Computed values

LaNi4Ag [F-43m] was studied in SCAN, where its density of states within about 0.2 eV of the Fermi level equals 1.044 states/eV per atom.

Within GGA-PBEsol, TaZnAl2 [P4/mmm] (remark: without LO-TO splitting) is found to have a highest zone-center phonon of 341 cm⁻¹.

Within HSE, Na2InAlS4 [I-4] is found to have an electron effective mass of 0.32 electron masses.

Within HSE, Ag2Zn2AlGaSe6 [P1] (-1.5% uniaxial deformation along [010]) is found to have a calculated smallest direct gap of 1.369 eV, a hole mass (harmonic mean over directions) of 0.815 m_e, an energy relative to the unstrained cell of 1.088 meV/atom and a uniaxial stress, positive in tension of -0.944 GPa.

Within PET-OMat-S (machine-learned potential), Lu3InC [Pm-3m] (under biaxial strain of +0.8% in the (110) plane) is found to have an energy relative to the unstrained cell of 1.746 meV/atom and a mean in-plane stress, positive in tension of 1.586 GPa.

Zn7PbSe7Te [P3m1] was studied in PET-OMAD-S (machine-learned potential), where its formation energy equals -0.6 eV per atom.

Na2Sc2As2O [I4/mmm] (+2.4% uniaxial deformation along [001]) was studied in v2-sregTM, where its density of states within about 0.2 eV of the Fermi level equals 0.081 states/eV per atom.

BaSr2Zn3O6 [C2] was studied in MACE-MPA-0 (machine-learned potential), where its lowest optical phonon at the zone centre (negative if imaginary) equals 60.57 cm⁻¹.

Cd6S5Te [R3] was studied in GGA-PBEsol, where its formation energy equals -0.6 eV per atom.

Within MACE-MPA-0 (machine-learned potential), CsRbPtC2 [P3m1] is found to have an elastic constant C44 of 3.07 GPa and a Poisson's ratio (Hill average) of 0.332.

ZrCo2Ge3 [I4/mmm] (under biaxial strain of -3% in the (001) plane) was studied in PET-OMat-S (machine-learned potential), where its energy relative to the unstrained cell equals 18.41 meV/atom and its mean in-plane stress, positive in tension equals -6.492 GPa.

C14H10Cl4FeO2S7 [P-1] (external pressure of 4 GPa) was studied in vdW-DF-cx, where its calculated band gap equals 0.0 eV.

Within GGA-PBEsol, MnNi5 [Cmmm] is found to have a density of states within about 0.2 eV of the Fermi level of 1.177 states/eV per atom, a spin polarisation near the Fermi level of -20.14 %, a largest spin moment on one atom of 3.071 μB, a magnetocrystalline anisotropy (positive for an easy axis) of 0.013 meV/atom, a magnetocrystalline anisotropy per volume (positive for an easy axis) of 0.191 MJ/m³ and an orbital moment of the most magnetic element of 0.012 μB.

Within PET-OMat-S (machine-learned potential), silver tetracyanoborate [P-43m] (under biaxial strain of -0.8% in the (001) plane) is found to have an energy relative to the unstrained cell of 0.151 meV/atom and a mean in-plane stress, positive in tension of -0.138 GPa.

Within GGA-PBEsol, Cu3ClI2 [Imm2] (remark: doubtful) is found to have a static dielectric constant of 8.

SrPb5Te6 [C2/m] was studied in GGA-PBEsol, where its formation energy equals -0.6 eV per atom.

Ga3B4N4P3 [R3m] (with the lattice vectors of Al3B4N4P3) was studied in MS-B86bl, where its density of states within about 0.4 eV of the Fermi level equals 0.097 states/eV per atom.

Au2B2S2TeSe [C2] was studied in HSE, where its calculated smallest direct gap equals 1.317 eV.

chalcopyrite copper gallium telluride was studied in r²SCAN, where its formation energy equals -0.4 eV per atom. Experiment gives it a formation enthalpy of -168.2 kJ/mol.

Mn2CoSi [I4/mmm] was studied in GGA-PBEsol (remark: doubtful), where its volume equals 11 Å³ per atom.

Fe5Co4Pd [P4/mmm] was studied in GGA-PBEsol, where its calculated band gap equals 0.0 eV.

Within HSE, AsTe [Fm-3m] (+0.5% uniaxial deformation along [001]) is found to have a calculated band gap of 0.0 eV.

TaNb3As2Bi2 [Cm] was studied in r²SCAN, where its mean distance from the Bi site to its 6 nearest neighbours equals 2.895 Å.

Within r²SCAN, Zr3As [I-4] is found to have a density of 6.936 g/cm³, a mean distance to the nearest neighbour of 2.777 Å, a lattice constant a of 11.08 Å, a lattice constant c of 5.441 Å and a mean distance from the As site to its 9 nearest neighbours of 2.847 Å.

Within GGA-PBEsol, CrZn3Se4 [P-43m] (nonmagnetic calculation) is found to have a volume of 22 Å³ per atom.

Ta5Ru [C2/m] was studied in MACE-MPA-0 (machine-learned potential) (remark: without LO-TO splitting), where its highest zone-center phonon equals 184 cm⁻¹.

CaBr2 [Pnma] was studied in CHGNet 0.3.0+D3(BJ) (machine-learned potential) (remark: doubtful: it relaxed to a cell whose proportions differ from the given one's by over 8%), where its volume equals 33 Å³ per atom. Experiment gives CaBr2 (Pnnm) a volume of 32.74 Å³/atom (diffraction).

C8H4As2 [P2_1/c] (external pressure of 3 GPa) was studied in LDA, where its calculated band gap equals 0.0 eV.

Within PET-OMat-S (machine-learned potential), CsRhS2 [R-3m] (remark: without LO-TO splitting) is found to have a highest zone-center phonon of 299 cm⁻¹.

Cs4CrGeBr12 [R-3m] (+3% uniaxial deformation along [0001]) was studied in CHGNet 0.3.0 (machine-learned potential), where its volume equals 37 Å³ per atom.

CuMg3O4 [R-3m] was studied in r²SCAN, where its density equals 4.482 g/cm³, its mean distance to the nearest neighbour equals 2.092 Å, its lattice constant a equals 2.975 Å, its lattice constant c equals 29.07 Å and its mean distance from the Cu site to its 6 nearest neighbours equals 2.126 Å.

Within r²SCAN, MnFe2Pt2Co [P4/mmm] is found to have a magnetic moment of 2.1 μB per atom.